Computed values

Calculations on D022 niobium trialuminide (+2.25% biaxial strain in the (001) plane) with MACE-MPA-0 (machine-learned potential) yield an energy relative to the unstrained structure of 17.74 meV/atom and an average of the two in-plane principal stresses (tension taken as positive) of 7.784 GPa. With GFN1-xTB (tight binding), we obtain for carborundum (R-3m) an average volume per atom of 11.7 Å³ per atom. In the lab, SiC (R3m) shows a volume of 10.36 Å³/atom (diffraction).